ThNi2P2 (P4/nmm): theory against experiment

### Lattice constant c
| source | value | notes |
|---|---|---|
| measured | 9.08 Å | Guinier X-ray powder diffraction |
| r2SCAN | 8.957 Å | calculated |

### Lattice constant a
| source | value | notes |
|---|---|---|
| measured | 4.085 Å | Guinier X-ray powder diffraction |
| r2SCAN | 4.107 Å | calculated |